DFT results

ZrRhPtPd (space group Pmmm) by HSEsol+SOC → theoretical band gap 0.00 eV
ilmenite-type CuVO3 (space group R-3) by r²SCAN+rVV10 → theoretical band gap 0.70 eV
calcium difluoride (CaF2) (space group Fm-3m), shear strain of +2.25% between the [110] and [001] directions by HSE06 → theoretical band gap 9.31 eV; vs measured: unstrained CaF2 (Fm-3m): band gap = 12.1 eV (bulk)
rocksalt scandium monoselenide (space group Fm-3m) by MGGAC → theoretical band gap 0.00 eV
HfPd3Zn2 (space group P4/mmm), constrained to the NbPd3Zn2 lattice by PBEsol → theoretical band gap 0.00 eV
ordered AlAs0.5Sb0.5 (space group P-4m2) by r2SCAN → theoretical band gap 1.05 eV
ordered Sn0.25Ge0.75 (space group P3m1), under uniaxial strain of -1% in the [11-20] direction by HSE06 → theoretical band gap 0.00 eV
ScZn3GaO6 (space group R3m) by PBE0 → theoretical band gap 4.10 eV
lutetium orthoaluminate (LuAlO3) (space group P21/m) by LMBJ → theoretical band gap 6.78 eV
4Hb-TaS2 (space group P63/mmc) by MVS → theoretical band gap 0.00 eV
BiSbOS2 (space group P4/nmm), biaxial ε_∥ = +3%, (001) plane by HSE06+D3(BJ) → theoretical band gap 0.68 eV
anti-CdI2-type dititanium monoxide (space group P-3m1), under uniaxial strain of +1% in the [1-100] direction by HISS → theoretical band gap 0.00 eV
Cs4ZnP2 (space group R-3m), -0.8% biaxial strain in the (0001) plane by PBEsol → theoretical band gap 0.92 eV
MgCd2HgO4 (space group Cmmm) by HSE06 → theoretical band gap 0.81 eV
RbMgAuS2 (space group Cmme) by evGW0@r²SCAN → theoretical band gap 3.54 eV
IrRhPt10 (space group I4/mmm), 1.5 GPa by HSEsol → theoretical band gap 0.00 eV
Föppl-structure dilithium peroxide, biaxial ε_∥ = +1.6%, (10-10) plane by DD-PBE0 → theoretical band gap 5.74 eV; vs measured: unstrained LiO (P63/mmc): optical gap = 3.0 eV (powder, 295 K, UV/Vis diffuse reflectance)
NbSi2 (space group Cmcm), -1.2% biaxial strain in the (001) plane by HSE06 → theoretical band gap 0.00 eV; vs measured: unstrained NbSi2 (phase not stated): band gap = 0 eV (metallic, no gap)
Cs3TaS2Se2 (space group Fmm2), biaxial ε_∥ = +2%, (001) plane by LDA → theoretical band gap 2.37 eV
HfSi3O8 (space group Immm) by HSE06 → theoretical band gap 5.49 eV
Cd4STeSe2 (space group Pc) by HISS → theoretical band gap 2.01 eV
Gd3ScS (space group Pm-3m) by PBEsol+SOC → theoretical band gap 0.00 eV
In2BiSbTe4 (space group P2/m) by r²SCAN+SOC → theoretical band gap 0.00 eV
In2Al3PAs4 (space group I-4m2), at 6 GPa by CAM-B3LYP → theoretical band gap 4.56 eV
TeS3 (space group R-3c) by HSE06 → theoretical band gap 0.00 eV
Ca3CdO4 (space group Pmmm), -1.5% biaxial strain in the (001) plane by DD-r²SCANH → theoretical band gap 4.90 eV
ZnCd3As4P4 (space group P1) by r²SCAN+rVV10 → theoretical band gap 0.85 eV
KLi5H4At2 (space group C222) by WC → theoretical band gap 3.01 eV
TaZr2S6 (space group P-3m1), on the lattice of TaZr2Se6 by HISS+SOC → theoretical band gap 0.00 eV
Mg5TiSn2 (space group C222), on the lattice of Mg5TiAl2 by HSE06 → theoretical band gap 0.00 eV
LuTiNO2 (space group I212121), constrained to the LaTiNO2 lattice by HSE06 → theoretical band gap 2.48 eV
Cd3ZnSeTe3 (space group R3m) by r²SCAN0 → theoretical band gap 2.23 eV